Simulation summary

## Cu4InAu3Sn4 (space group P4mm)
DFT (PBE) results
energy of formation: -0.06 eV per atom

## 1T-CoTe2
LAK results
density of states at the Fermi level: 0.413 states/eV per atom
mean Fermi velocity: 6.739 10⁵ m/s

## PtCo6W3Nb3 (space group Cm)
PET-OMat-S (machine-learned potential) results
shear modulus (Hill average): 102.4 GPa
Young's modulus (Hill average): 266.7 GPa
Poisson's ratio (Hill average): 0.302
longitudinal speed of sound in a polycrystal: 5.311 km/s
transverse speed of sound in a polycrystal: 2.826 km/s
elastic Debye temperature: 392.5 K

## TiMoC (space group P3m1)
MS2 results
remark: doubtful: it includes the strain energy of another functional's geometry
energy of formation: -0.44 eV per atom

## beta-Ga2O3, under uniaxial strain of -1% in the [010] direction
DFT (PBE) results
longest distance from O to its first shell of neighbours: 2.098 Å
mean transverse strain: 0.277 %

## ordered Ge0.25Si0.75 (space group P3m1)
Tersoff (force field) results
volume: 20.6 Å³ per atom

## HfTa3C4 (space group Pm-3m), at 7.5 GPa
r2SCAN meta-GGA results
lowest optical phonon at the zone centre (negative if imaginary): 155.0 cm⁻¹

## ordered AlP0.5As0.5 (space group R3m), (0001) in-plane biaxial strain of +1%, no out-of-plane cell relaxation
DFT (PBEsol) results
lowest optical phonon at the zone centre (negative if imaginary): 87.37 cm⁻¹
mean electronic relative permittivity: 8.977

## HgMg3S3Se (space group P3m1)
r2SCAN meta-GGA results
elastic constant C33: 93.26 GPa
elastic constant C44: 15.82 GPa
Poisson's ratio (Hill average): 0.354
longitudinal speed of sound in a polycrystal: 4.598 km/s
transverse speed of sound in a polycrystal: 2.183 km/s
elastic Debye temperature: 252.5 K

## SnMgSiO5 (space group Amm2), under uniaxial strain of +2.4% in the [001] direction
DFT (PBE) results
remark: doubtful
hole mass (harmonic mean over directions): 2.866 m_e

## ScCo6InN2 (space group P4/mmm), -1% biaxial strain in the (001) plane
DFT (PBEsol) results
lattice constant a: 3.747 Å
lattice constant c: 7.642 Å
density: 8.381 g/cm³
mean distance to the nearest neighbour: 2.036 Å
shortest distance from Co to its first shell of neighbours: 1.873 Å
longest distance from Co to its first shell of neighbours: 1.927 Å

## Ba3BPO3 (space group P6_3/mmc), +2% (0001) biaxial strain
PET-MAD-S 1.6+D3(BJ) (machine-learned potential) results
energy relative to the unstrained cell: 6.260 meV/atom
mean in-plane stress, positive in tension: 2.292 GPa

## CrGdGe3 (space group P6_3/mmc)
PET-OMat-S (machine-learned potential) results
bulk modulus: 99 GPa

## ordered Si2.25Ge0.75N4 (space group P1)
DFT (PBE) results
bulk modulus: 205 GPa

## W2Hf2C3 (space group R-3m), under uniaxial strain of +1.5% in the [0001] direction
DFT (PBE) results
density of states within about 0.2 eV of the Fermi level: 0.484 states/eV per atom
energy relative to the unstrained cell: 2.757 meV/atom
uniaxial stress, positive in tension: 4.555 GPa

## HfSiO4 (space group P-42_1m), P = 2.5 GPa
DFT-LDA results
hole mass (harmonic mean over directions): 2.112 m_e

## AlGaIn4Sb6 (space group Cm)
DFT (PBEsol) results
calculated band gap: 0.00 eV

## ordered Ge0.5Si0.5O2 (space group Cmmm), +0.8% (001) biaxial strain
PBE+SOC results
calculated band gap: 2.98 eV

## HgK4P2 (space group R-3m)
HSE06@PBE results
calculated band gap: 1.52 eV

## ordered W0.5Mo0.5O3 (space group Fm-3m)
DFT-LDA results
remark: doubtful: it includes the strain energy of another functional's geometry
energy of formation: -2.33 eV per atom

## LiPO2 (space group P3m1)
r2SCAN+D3(BJ) results
calculated band gap: 1.76 eV

## MgAl2O4 spinel (space group Fd-3m), -1.5% biaxial strain in the (001) plane
DFT (PBEsol) results
volume: 9.4 Å³ per atom
lab value: unstrained MgAl2O4 (Fd-3m): volume 9.45 Å³/atom (diffraction)

## anatase TiO2 (space group I41/amd), -2% uniaxial strain along [110]
GW (G₀W₀@PBEsol) results
calculated smallest direct gap: 4.085 eV
lab value: unstrained TiO2 (anatase, I41/amd): smallest direct gap 3.5 eV

## Al2CuAg (space group P-6m2)
EAM (force field) results
remark: doubtful: it relaxed to a cell whose proportions differ from the given one's by over 8%
volume: 15.6 Å³ per atom

## HgPbS2 (space group R3m), in the PbCdS2 lattice
HSE06@PBE results
calculated band gap: 1.49 eV

## GaMn3N (space group Pm-3m), antiferromagnetic order between adjacent (111) planes
r2SCAN meta-GGA results
density of states within about 0.4 eV of the Fermi level: 0.646 states/eV per atom
largest spin moment on one atom: 2.500 μB
lab value: GaMn3N (cubic, Pm-3m): ordered moment 2.34 μB (for Mn, 4.2 K)

## Ti2Sr2Sb2OF2 (space group I4/mmm)
RPBE results
density of states within about 0.2 eV of the Fermi level: 0.412 states/eV per atom

## H2ZrTeO6 (space group R-3)
r2SCAN meta-GGA results
volume: 9.2 Å³ per atom

## HfZr2NbO8 (space group P-4m2)
MACE-MPA-0 (machine-learned potential) results
volume: 11.4 Å³ per atom

## ordered LiGa0.5Al0.5Ge (space group Ima2)
PET-OMat-S (machine-learned potential) results
volume: 18.3 Å³ per atom

## YCI, ultrathin sheet
DFT (PBE) results
density of states within about 0.2 eV of the Fermi level: 0.302 states/eV per atom

## ordered Ge1.5Si1.5N4 (space group P-6), under uniaxial strain of +2% in the [0001] direction
DFT (PBE) results
lattice constant a: 7.884 Å
lattice constant c: 3.087 Å
density: 4.139 g/cm³
mean distance to the nearest neighbour: 1.787 Å
shortest distance from Ge to its first shell of neighbours: 1.853 Å
longest distance from Ge to its first shell of neighbours: 1.878 Å